As measured, unstrained RhSn2 (I4/mcm) has a volume of 19.25 Å³/atom (diffraction). RhSn2 in I4/mcm (+1% biaxial strain in the (001) plane) was studied in DFT-PBEsol, where its average volume per atom equals 19.6 Å^3/atom.